KZr<sub>2</sub>AsN<sub>2</sub> (P-3m1) was studied in r2SCAN, where its V/N equals 17.2 Å^3/atom.
Within r2SCAN+rVV10, In<sub>2</sub>AlAs<sub>3</sub> (Cmc2<sub>1</sub>) is found to have a V/N of 26.2 Å^3/atom.
Mg<sub>32</sub>PtV<sub>7</sub>O<sub>40</sub> (P2/m) was studied in r2SCAN+U, where its V/N equals 9.6 Å^3/atom.
Within r2SCAN, Sc<sub>6</sub>(CN<sub>2</sub>)<sub>3</sub>N<sub>4</sub> (C2/m) is found to have a V/N of 11.8 Å^3/atom.
Within r2SCAN+U, Fe<sub>7</sub>CrW<sub>12</sub>O<sub>48</sub> (R3) is found to have a V/N of 17.4 Å^3/atom.
Within r2SCAN, MgAl<sub>2</sub>Si<sub>2</sub>O<sub>8</sub> (Cmce) is found to have a V/N of 9.2 Å^3/atom.
TiV<sub>4</sub>RuAg<sub>2</sub> (P4/nmm) was studied in PBEsol, where its V/N equals 14.3 Å^3/atom.
Within PBEsol, Be<sub>2</sub>Al<sub>3</sub>As<sub>3</sub>Te<sub>2</sub> (Imm2) is found to have a V/N of 22.5 Å^3/atom.
ScRu<sub>2</sub>OsAlSi<sub>3</sub> (P-1) was studied in r2SCAN, where its V/N equals 14.7 Å^3/atom.
Rh<sub>3</sub>Bi<sub>2</sub> (C2/m) (ISPIN = 1) was studied in r2SCAN+rVV10, where its V/N equals 20.2 Å^3/atom.
Within r2SCAN+rVV10, SiTe (P21/c) is found to have a V/N of 28.9 Å^3/atom.
Hf<sub>3</sub>Zr<sub>3</sub>O<sub>10</sub>Se<sub>2</sub> (Pc) was studied in r2SCAN+rVV10, where its V/N equals 12.4 Å^3/atom.
Within HSE06, Ag<sub>3</sub>In<sub>2</sub>(PO<sub>4</sub>)<sub>3</sub> (R-3c) is found to have a V/N of 14.0 Å^3/atom.
CsPtGa<sub>4</sub>Ge<sub>2</sub> (P4/mmm) was studied in r2SCAN+rVV10, where its V/N equals 22.9 Å^3/atom.
SnSiF6 (R-3) was studied in r2SCAN+rVV10, where its V/N equals 12.9 Å^3/atom.
Within r2SCAN, Lu2Hf2N (P-3m1) is found to have a V/N of 20.2 Å^3/atom.
Within PBEsol, Rh<sub>3</sub>Hg<sub>2</sub>P (P4<sub>1</sub>32) is found to have a V/N of 15.5 Å^3/atom.
ordered Hf<sub>0.25</sub>Zr<sub>0.75</sub>O<sub>2</sub> (P1) was studied in r2SCAN, where its V/N equals 11.3 Å^3/atom.
Within HSEsol, La<sub>2</sub>ZnO<sub>2</sub>Te<sub>2</sub> (P-4m2) is found to have a V/N of 22.9 Å^3/atom.
BaSr<sub>2</sub>Be<sub>2</sub>O<sub>3</sub>TeSe (R3) was studied in HSE06, where its V/N equals 22.5 Å^3/atom.
Within r2SCAN, PdPtGe<sub>2</sub> (P2<sub>1</sub>/m) is found to have a V/N of 16.3 Å^3/atom.
TiS<sub>2</sub> (titanium disulfide) (P6<sub>3</sub>/mmc) was studied in r2SCAN+rVV10, where its V/N equals 19.1 Å^3/atom. When TiS2 (C2/m) is measured, the volume is 39.12 Å³/atom (diffraction).
CrBO<sub>3</sub> (chromium borate) (Pnma) was studied in r2SCAN+U, where its V/N equals 8.9 Å^3/atom. Experiment gives CrBO3 (R-3c) a volume of 8.59 Å³/atom (diffraction).
Within r2SCAN+rVV10, Ni4GaGeSi2 (Pm) is found to have a V/N of 12.4 Å^3/atom.